Computed values

formula & space group & system & functional & work function [eV] & experiment \\
\hline
Hf3S5Te & Cm & two-dimensional crystal, layer number N = 1 & PBE+D3(BJ) & 4.93 & - \\
(010) Ti5VC6 surface & C2/m & d_slab = 13.6 Å & DFT (r2SCAN) & 3.67 & - \\
NiZn & - & (110) slab, around 8 angstroms thick, outermost zinc swapped out for iron & DFT (PBE) & 4.61 & - \\
(100) orthorhombic iridium monosilicide surface & - & d_slab = 11.1 Å & DFT-LDA & 5.03 & IrSi (Pnma): work function = 5.08 eV (photoemission in UHV) \\
TiFe & - & (110) film, about 8 Å thick & DFT (PBEsol) & 4.60 & - \\
(11-20) B2AsSb surface & R3m & d_slab = 5.3 Å & DFT (PBEsol) & 5.35 & - \\
(001) Mg3Ru2 surface & P4_132 & d_slab = 5.2 Å & DFT (PBE) & 3.90 & - \\
SnMoS4 & - & Ta substituting for Mo in a sheet, 25% Ta & DFT (PBEsol) & 5.98 & - \\
LaPd2Sb2 & P4/nmm & (100) surface, 6.9 Å film & DFT-LDA & 4.33 & - \\
TaNbW2 & C2/c & (001) surface, 6.9 Å film & DFT-LDA & 4.60 & - \\
(010) MgCdZn2O4 surface & Amm2 & d_slab = 11.8 Å & DFT-LDA & 5.70 & - \\
Al2Cu & - & (101) film, about 8 Å thick, with Ru for the outermost Cu & DFT (PBE) & 4.63 & - \\
(001) BaNi2As2 surface & C2/m & d_slab = 3.9 Å & DFT (PBE) & 4.36 & - \\
SrSnP & - & (100) slab, ~9 Å thick, indexed on the ordered crystal's axes, outermost Sn replaced by Ga & PBE+D3(BJ) & 3.13 & - \\
(010) PtPdGe2 surface & Pmn2_1 & d_slab = 5.8 Å & DFT (PBEsol) & 4.76 & - \\
RhNiAl2 & P4/mmm & (110) surface, 8.4 Å film & DFT (PBE) & 4.76 & - \\